{"compound": "InAg2Au", "space_group": "#156", "method": "SevenNet-0 (machine-learned potential)", "formation energy per atom [eV per atom]": 0.00}
{"compound": "PbSb2O6-type CaSb2O6", "space_group": "P-31m", "method": "PBEsol", "formation energy per atom [eV per atom]": -2.01}
{"compound": "ZnLa", "space_group": "#221", "method": "LDA", "formation energy per atom [eV per atom]": -0.26, "expt.": "formation enthalpy = -59.99 kJ/mol, or -0.3109 eV/atom (powder, 298 K, solution calorimetry in liquid tin)"}
{"compound": "AuCu3-type In3Y", "method": "AM05", "remark": "doubtful: it includes the strain energy of another functional's geometry", "formation energy per atom [eV per atom]": -0.49}
{"compound": "Co2RhTa", "space_group": "#123", "method": "PBEsol", "formation energy per atom [eV per atom]": -0.37}
{"compound": "CuIr", "space_group": "#59", "method": "PBEsol", "formation energy per atom [eV per atom]": 0.13}
{"compound": "MoSiC2", "space_group": "#186", "method": "PBEsol", "formation energy per atom [eV per atom]": 0.28}
{"compound": "ordered Cd0.5Hg0.5Se", "space_group": "#115", "method": "MS2", "formation energy per atom [eV per atom]": -0.37}
{"compound": "Ti2CuAg", "space_group": "#156", "method": "PBEsol", "formation energy per atom [eV per atom]": 0.07}
{"compound": "Ga2Ca", "space_group": "#166", "method": "AM05", "formation energy per atom [eV per atom]": -0.22, "expt.": "Ga2Ca (P63/mmc): formation enthalpy = -116 kJ/mol (give or take 0.05, at 298 K, by liquid-gallium solution calorimetry)"}
{"compound": "Al2GaP3", "space_group": "#156", "method": "PBEsol", "formation energy per atom [eV per atom]": -0.52}
{"compound": "AlGa2As2Sb", "space_group": "#119", "method": "optB88-vdW", "formation energy per atom [eV per atom]": -0.35}
{"compound": "trigonal barium disilicide", "space_group": "#164", "method": "PBEsol", "formation energy per atom [eV per atom]": -0.44, "expt.": "BaSi2 (Pnma): formation enthalpy = -140 kJ/mol (powder, Knudsen effusion vapour pressures)"}
{"compound": "zinc selenide", "space_group": "#194", "method": "r²SCAN+D3(BJ)", "formation energy per atom [eV per atom]": -0.52, "expt.": "ZnSe (F-43m): formation enthalpy = -164.54 kJ/mol (298 K)"}
{"compound": "HgMg2SSe2", "space_group": "#119", "method": "PBEsol+D3", "formation energy per atom [eV per atom]": -0.97}
{"compound": "ordered Cd0.5Hg0.5S", "space_group": "#156", "method": "RPBE", "formation energy per atom [eV per atom]": -0.59}
{"compound": "WVCS", "space_group": "#160", "method": "PBEsol", "formation energy per atom [eV per atom]": -0.43}
{"compound": "Al2MoHf3N2", "space_group": "#156", "method": "r²SCAN", "formation energy per atom [eV per atom]": -0.92}
{"compound": "RuRhAl2", "space_group": "P4/mmm", "method": "r²SCAN", "formation energy per atom [eV per atom]": -0.99}
{"compound": "SnSi5", "space_group": "#119", "method": "PBE", "formation energy per atom [eV per atom]": 0.10}
{"compound": "wurtzite boron phosphide", "method": "PBEsol", "formation energy per atom [eV per atom]": -0.43, "expt.": "BP (F-43m): formation enthalpy = -115 kJ/mol (give or take 0.024, from β-rhombohedral boron and white phosphorus, at 298 K, by fluorine combustion calorimetry)"}
{"compound": "antiperovskite InSc3C", "space_group": "#221", "method": "LDA", "formation energy per atom [eV per atom]": -0.77}
{"compound": "Ti3HfCN3", "space_group": "P4mm", "method": "PBE", "remark": "doubtful: it includes the strain energy of another functional's geometry", "formation energy per atom [eV per atom]": -1.53}
{"compound": "WTiGe2", "space_group": "#99", "method": "PBEsol", "formation energy per atom [eV per atom]": -0.24}
{"compound": "Zr2HfC3", "space_group": "P-3m1", "method": "PBEsol+SOC", "remark": "doubtful: it includes the strain energy of another functional's geometry", "formation energy per atom [eV per atom]": -0.96}
{"compound": "BaLiAs", "space_group": "#187", "method": "SevenNet-0 (machine-learned potential)", "formation energy per atom [eV per atom]": -0.99}
{"compound": "ordered In0.5Ga0.5N", "space_group": "#156", "method": "PET-MAD-S 1.6 (machine-learned potential)", "formation energy per atom [eV per atom]": -0.32}
{"compound": "Nb2AlC MAX phase", "space_group": "P63/mmc", "method": "PBE", "formation energy per atom [eV per atom]": -0.58}
{"compound": "calcium titanate", "space_group": "#148", "method": "PBE", "formation energy per atom [eV per atom]": -3.09, "expt.": "CaTiO3 (Pnma): formation enthalpy = -1660.6 kJ/mol (298 K)"}
{"compound": "L12 Pd3Sn", "space_group": "Pm-3m", "method": "PBEsol", "formation energy per atom [eV per atom]": -0.54}
{"compound": "ZrCoBi", "space_group": "F-43m", "method": "LDA", "formation energy per atom [eV per atom]": -0.48}
{"compound": "Si2As2O", "space_group": "#36", "method": "WC", "remark": "doubtful: it includes the strain energy of another functional's geometry", "formation energy per atom [eV per atom]": -0.66}